Simulation summary

Compound & Symmetry & System & Theory & Result & experiment \\
\hline
LuTaO4 & P2/c & Ti substituting for Ta, 1 in 4 & GGA-PBE & lattice constant a 5.012 Å; lattice constant b 5.692 Å; lattice constant c 5.244 Å; mean distance from the doped site to its 6 nearest neighbours 2.010 Å; change in volume per atom -1.112 % & - \\
orthorhombic LiV$_{2}$O$_{5}$ & Pnma, No. 62 & W dopant on a vanadium site (8-fold site), 1/8 substitution & r²SCAN & lattice constant a 7.408 Å; lattice constant b 6.690 Å; lattice constant c 7.626 Å; mean distance from the doped site to its nearest neighbour 1.808 Å; change in volume per atom 0.934 % & - \\
HfZrTiN3 & C2 & - & GGA-PBE & lattice constant a 5.484 Å; lattice constant b 9.502 Å; lattice constant c 3.166 Å; density 8.862 g/cm³; mean distance to the nearest neighbour 2.211 Å; mean distance from Ti to its 6 nearest neighbours 2.224 Å & - \\
orthorhombic ThRu$_{2}$B$_{2}$ & Fddd, No. 70 & - & r²SCAN & lattice constant a 6.525 Å; lattice constant b 9.021 Å; lattice constant c 10.10 Å & - \\
Mo2SSeTe2 & P3m1 & Bi substituting for Te (site 1 of 2), 1 in 8 & PBE+D3(BJ) & lattice constant a 3.367 Å; lattice constant c 12.88 Å; mean distance from the doped site to its 3 nearest neighbours 2.880 Å; change in volume per atom 0.237 % & - \\
Pb2HfTiO6 & I4mm & - & r²SCAN & lattice constant a 5.672 Å; lattice constant c 8.318 Å & - \\
tetragonal PtCuAl$_{4}$ & I422, No. 97 & - & GGA-PBE & lattice constant a 6.135 Å; lattice constant c 4.995 Å & - \\
trigonal ordered In$_{0.75}$Ga$_{0.25}$Te & P3m1, No. 156 & Cd dopant on an In site (site 2 of 3), 1/12 substitution & PBE+D3(BJ) & lattice constant a 4.262 Å; lattice constant c 17.24 Å; mean distance from the doped site to its 4 nearest neighbours 2.801 Å; change in volume per atom -0.975 % & - \\
trigonal SrZn$_{2}$Sb$_{2}$ & P$\bar{3}$m1, No. 164 & Cu dopant on a Zn site, 1/12 substitution & GGA-PBE & lattice constant a 4.536 Å; lattice constant c 7.767 Å; mean distance from the doped site to its 4 nearest neighbours 2.708 Å; change in volume per atom -1.031 % & - \\
MgZnO2 & P3m1 & - & r²SCAN & lattice constant a 3.261 Å; lattice constant c 5.135 Å; density 4.272 g/cm³; mean distance to the nearest neighbour 1.972 Å; shortest distance between two atoms 1.962 Å & - \\
RuAl2 & I4/mmm & - & GGA-PBE & lattice constant a 3.150 Å; lattice constant c 8.468 Å & - \\
half-Heusler LiInSn & - & Pb dopant on an In site, 1/8 substitution & GGA-PBE & lattice constant a 6.828 Å; mean distance from the doped site to its 4 nearest neighbours 3.041 Å; change in volume per atom 2.233 % & - \\
trigonal TiWC & P3m1, No. 156 & - & GGA-PBEsol & lattice constant a 2.983 Å; lattice constant c 4.793 Å; density 10.96 g/cm³; mean distance to the nearest neighbour 2.105 Å; shortest distance between two atoms 2.099 Å & - \\
monoclinic KNaTiO$_{3}$ & C2/c, No. 15 & - & GGA-PBEsol & lattice constant a 5.761 Å; lattice constant b 10.99 Å; lattice constant c 5.441 Å & - \\
Zr3Ag & P4/mmm & Sc substituting for Zr (site 1 of 2), under -1% of biaxial strain in the (001) plane, 4.17% Sc & GGA-PBEsol & lattice constant a 4.301 Å; lattice constant c 4.408 Å; mean distance from the doped site to its 12 nearest neighbours 3.072 Å; change in volume per atom 0.125 % & - \\
Al3P2As & Imm2 & - & r²SCAN & lattice constant a 3.917 Å; lattice constant b 11.75 Å; lattice constant c 5.538 Å & - \\
monoclinic Ru$_{2}$Cu$_{3}$Al$_{5}$ & C2/m, No. 12 & Ge dopant on an Al site (next to 6 Al, 4 Cu and 4 Ru), 20% Ge-doped & GGA-PBEsol & lattice constant a 12.65 Å; lattice constant b 4.205 Å; lattice constant c 5.085 Å; mean distance from the doped site to its 14 nearest neighbours 2.744 Å; change in volume per atom 0.461 % & - \\
triclinic MoAl$_{5}$ & P$\bar{1}$, No. 2 & Cd dopant on an Al site (next to 9 Al and 3 Mo), 1/30 substitution & r²SCAN & lattice constant a 4.936 Å; lattice constant b 4.935 Å; lattice constant c 9.176 Å; mean distance from the doped site to its 12 nearest neighbours 2.836 Å; change in volume per atom 1.222 % & - \\
hexagonal tungsten mononitride & P6$_{3}$mc, No. 186 & - & GGA-PBE & lattice constant a 2.918 Å; lattice constant c 6.459 Å; density 13.79 g/cm³; mean distance to the nearest neighbour 2.005 Å; shortest distance between two atoms 2.005 Å & WN (phase not stated): density = 15.94 g/cm³ \\
cubic Lu$_{4}$NiCd & F$\bar{4}$3m, No. 216 & - & GGA-PBEsol & lattice constant a 12.99 Å & a = 13.219 Å (Guinier powder X-ray diffraction) \\
indium monoselenide & - & Cd dopant on an In site in a sheet, 1/16 substitution & r²SCAN & lattice constant a 4.082 Å; lattice constant b 11.06 Å; height between the outermost atoms 3.416 Å; mean distance from the doped site to its 4 nearest neighbours 2.726 Å; change in area per atom -0.016 % & - \\
monoclinic ordered Mg$_{0.5}$Cd$_{0.25}$Zn$_{0.25}$O & Pm, No. 6 & Fe dopant on a Zn site, -1% biaxial strain in the (001) plane (indexed on the ordered cell), 1 in 4 & GGA-PBEsol & lattice constant a 5.273 Å; lattice constant b 3.291 Å; lattice constant c 5.895 Å; mean distance from the doped site to its 4 nearest neighbours 1.949 Å; change in volume per atom 0.235 % & - \\
rhombohedral In$_{2}$TeP & R$\bar{3}$m, No. 166 & Se dopant on a P site, 1/7 substitution & r²SCAN & lattice constant a 4.129 Å; lattice constant c 20.54 Å; mean distance from the doped site to its 6 nearest neighbours 2.929 Å; change in volume per atom 1.368 % & - \\
rhombohedral Na$_{2}$ReI$_{6}$ & R$\bar{3}$, No. 148 & - & rev-vdW-DF2 & lattice constant a 7.582 Å; lattice constant c 19.36 Å; density 5.136 g/cm³; mean distance to the nearest neighbour 2.839 Å; mean spacing of the layers 6.453 Å & - \\